* BaS [P63/mmc, hexagonal]: BEEF-vdW bulk elastic modulus 39 GPa [measured: BaS (Fm-3m): bulk modulus 55.1 GPa (high-pressure X-ray diffraction)]
* AuPTe [Cm, monoclinic], +2.4% uniaxial strain along [010]: PBEsol calculated band-gap energy 0.00 eV
* Ba8Cu3Au3Zn2 [Fmm2, orthorhombic], Fmm2 order with 25% unlike pairs: SG4 (remark: doubtful: it includes the strain energy of another functional's geometry) ΔE_f -0.24 eV/atom
* keatite (SiO2): PBEsol unit-cell edge length a 7.535 Å, lattice constant c 9.094 Å, mass density 2.319 g cm⁻³, average nearest-neighbour interatomic distance 1.615 Å, shortest bond length from O to its first coordination sphere 1.612 Å, maximum first-shell bond length around oxygen 1.623 Å [measured: a = 7.456, c = 8.604 Å (keatite, tetragonal); SiO2 (amorphous, fused quartz glass): density 2.2 g/cm³ (293 K)]